DFT results

Mo2W2PdPt7 (space group Pmm2); EAM (force field); volume 15.8 Å³/atom
HfMnIrRh (space group F-43m); DFT (PBEsol); volume 15.3 Å³/atom
BaLaSi2 (space group Cmcm, No. 63); r2SCAN meta-GGA; volume 29.2 Å³/atom
CaPtAl (space group P-62m, No. 189); r2SCAN meta-GGA; volume 19.7 Å³/atom; vs observed: CaPtAl (Pnma): volume 19.82 Å³/atom (293 K, diffraction)
NaAgIn2Te4 (space group I-42m); PET-OMat-S+D3(BJ) (machine-learned potential); volume 35.3 Å³/atom
Si2As2O (space group Cmc2_1, No. 36); DFT (PBEsol); volume 19.8 Å³/atom
Bi2Se2Te (space group Immm, No. 71); DFT (PBEsol); volume 33.3 Å³/atom; vs observed: Bi2Se2Te (R-3m): volume 29.43 Å³/atom (diffraction)
Ti4PdCo (space group P2/m, No. 10); r2SCAN meta-GGA; volume 15.1 Å³/atom
ordered CdHgSi0.5Ge0.5Se4 (space group C2, No. 5); WC; volume 25.1 Å³/atom
ordered BaMg0.5Cd0.5 (space group P4/mmm, No. 123); DFT (PBEsol); volume 37.2 Å³/atom
ordered Sr3Hg2Sn1.5Ge0.5 (space group C2, No. 5); PET-MAD-S 1.6 (machine-learned potential); volume 31.9 Å³/atom
La8As3PSe4 (space group C2); r2SCAN meta-GGA; volume 28.9 Å³/atom
ordered Hf0.75Zr0.25RhCuZn (space group I222, No. 23); r2SCAN meta-GGA; volume 14.9 Å³/atom
Co2Pt4Ni3 (space group C2/m, No. 12); EAM (force field); volume 12.5 Å³/atom
KHBr2 (space group P6_3/mmc, No. 194); DFT (PBEsol); volume 35.8 Å³/atom
Cu2Au7 (space group P-31m, No. 162); PET-OMAD-S (machine-learned potential); volume 15.9 Å³/atom
EuHCl (space group P4/nmm); vdW-DF2; volume 19.9 Å³/atom
Y8FeSb3Te4 (space group R-3m); r2SCAN meta-GGA; volume 29.1 Å³/atom
ordered PbSe0.375Te0.625 (space group P2/m, No. 10); LAK; volume 35.2 Å³/atom
Sc2V2AsP3O16 (space group Cm, No. 8); DFT (PBEsol); volume 11.4 Å³/atom
Fe9Al2Ga (space group P-3m1, No. 164); SevenNet-l3i5 (machine-learned potential); volume 12.2 Å³/atom
MgHgAs (space group P-1, No. 2); DFT (PBEsol); volume 24.4 Å³/atom
HfZr3Nb (space group P-1, No. 2); DFT (PBEsol); volume 21.1 Å³/atom
Zn3TlInSe6 (space group R3, No. 146); r2SCAN meta-GGA; volume 25.9 Å³/atom
Cu3AsS4 (space group Fmm2, No. 42); r2SCAN meta-GGA; volume 18.1 Å³/atom; vs observed: Cu3AsS4 (Pmn21): volume 18.46 Å³/atom (diffraction)
Rb6AsBi (space group P-6m2, No. 187); HSE06 hybrid DFT; volume 48.0 Å³/atom
Ba4Ag4ZnCoO4Se4 (space group Cmmm, No. 65); DFT (PBEsol); volume 19.1 Å³/atom
SnSiO3 (space group Cmcm, No. 63); rev-vdW-DF2; volume 11.5 Å³/atom
ScPdGa (space group P-6m2); DFT (PBEsol); volume 16.9 Å³/atom
Ru2Rh2NiAl5 (space group P4mm); r2SCAN meta-GGA; volume 13.0 Å³/atom
Ti2Ta2Co4Al5Ni3 (space group Cm, No. 8); DFT (PBEsol); volume 13.1 Å³/atom
AgLiCdSiSe2S2 (space group P1, No. 1); r2SCAN meta-GGA; volume 22.9 Å³/atom